Simulation summary

1. Si3(BO3)4 (space group P-43m): DFT-PBE mean atomic volume 18.6 A^3/atom
2. Nd3Au3Bi4 (space group I-43d): DFT-PBE mean atomic volume 27.6 A^3/atom
3. NbSiN3 (space group P3m1): r²SCAN+rVV10 mean atomic volume 11.6 A^3/atom
4. PbMg6O8 (lead magnesium oxide) (space group Cmmm): DFT-r2SCAN mean atomic volume 10.7 A^3/atom
5. caesium platinide (Cs2Pt) (space group P6_3/mmc): DFT-r2SCAN mean atomic volume 38.0 A^3/atom
6. Nb2V3Si3 (space group Ibam): DFT-r2SCAN mean atomic volume 14.2 A^3/atom
7. Lu2ZrO3F4 (space group Cm): DFT-r2SCAN mean atomic volume 11.5 A^3/atom
8. AgAsS2 (space group Pc): DFT-PBE mean atomic volume 21.5 A^3/atom [observed: AgAsS2 (R-3): volume 21.44 Å³/atom (diffraction)]
9. MgTa2S4 (magnesium tantalum sulfide) (space group Pmma): DFT-r2SCAN mean atomic volume 17.9 A^3/atom
10. Ba2Ca2Mn3O9 (barium calcium manganese oxide) (space group Imm2): DFT-r2SCAN mean atomic volume 13.1 A^3/atom
11. Na2PtH4 (sodium platinum hydride) (space group P4/mmm): DFT-r2SCAN mean atomic volume 12.5 A^3/atom [observed: Na2PtH4 (I4/mmm): volume 13.49 Å³/atom (diffraction)]
12. Cs2TlICl4 (space group P4/mmm): DFT-r2SCAN mean atomic volume 43.4 A^3/atom
13. BaCaTi2O6 (space group I4mm): DFT-r2SCAN mean atomic volume 12.5 A^3/atom
14. ScOs2O6 (scandium osmium oxide) (space group P4_2/mnm): DFT-r2SCAN mean atomic volume 11.2 A^3/atom
15. Mn5Fe2S8 (manganese iron sulfide) (space group I-4m2): r²SCAN+rVV10 mean atomic volume 20.7 A^3/atom
16. Y3UO6 (yttrium uranium oxide) (space group R-3): r²SCAN+U mean atomic volume 15.7 A^3/atom
17. intermetallic Eu3Ga5 (space group Cmcm): DFT-PBE mean atomic volume 23.6 A^3/atom [observed: Eu3Ga5 (Amm2): volume 24.16 Å³/atom (diffraction)]
18. Sr2MgH6 (strontium magnesium hydride) (space group P-3m1): DFT-r2SCAN mean atomic volume 12.1 A^3/atom
19. Pr3Zr2Sb3 (praseodymium zirconium antimonide) (space group P4/mmm): r²SCAN+rVV10 mean atomic volume 29.1 A^3/atom
20. CaMnSi (space group I4/mmm): DFT-r2SCAN mean atomic volume 20.8 A^3/atom [observed: CaMnSi (P4/nmm): volume 20.82 Å³/atom (diffraction)]
21. HfOCl2 (space group P21/m): r²SCAN+rVV10 mean atomic volume 20.3 A^3/atom
22. intermetallic UCuSn (space group P6_3mc): DFT-r2SCAN mean atomic volume 22.6 A^3/atom
23. AuInTe2 (gold indium telluride) (space group I-42m): r²SCAN+rVV10 mean atomic volume 33.4 A^3/atom
24. Rb2NaRhF6 (space group Fm-3m): DFT-r2SCAN mean atomic volume 15.2 A^3/atom [observed: volume 15.31 Å³/atom (diffraction)]
25. LiRuBrF5 (space group P4/n): r²SCAN+rVV10 mean atomic volume 15.8 A^3/atom
26. Li2WO4 (space group Fd-3m): DFT-PBE mean atomic volume 11.2 A^3/atom [observed: Li2WO4 (C2/c): volume 10.36 Å³/atom (diffraction)]
27. lutetium orthoaluminate (LuAlO3) (space group Ia-3): DFT-HSE06 mean atomic volume 11.3 A^3/atom
28. intermetallic UGa2 (space group P6/mmm): DFT-PBE mean atomic volume 20.8 A^3/atom [observed: volume 20.52 Å³/atom (diffraction)]
29. In2TeSe2 (space group I4_1md): r²SCAN+rVV10 mean atomic volume 33.9 A^3/atom
30. silver metaantimonate (AgSbO3) (space group C2/m): DFT-r2SCAN mean atomic volume 14.1 A^3/atom [observed: AgSbO3 (Fd-3m): volume 13.44 Å³/atom (298 K, diffraction)]
31. chlorine perchlorate (Cl2O4) (space group P2_1/m): r²SCAN+D4 mean atomic volume 17.6 A^3/atom
32. pyrite-type platinum(IV) oxide: DFT-r2SCAN mean atomic volume 9.9 A^3/atom